Computed values

trigonal CGeSi6 in P3m1; r2SCAN meta-GGA; volume 17.9 A^3/atom
rhombohedral Ga2In2P3Sb in R3m; DFT (PBEsol); volume 24.8 A^3/atom
tetragonal cesium pentafluoroaluminate (Cs2AlF5) in P4/mmm; WC; volume 20.5 A^3/atom; vs measured: Cs2AlF5 (Pmn21): volume = 19.29 Å³/atom (295 K, diffraction)
tetragonal GaNiPt2 in P4/mmm; DFT (PBEsol); volume 13.5 A^3/atom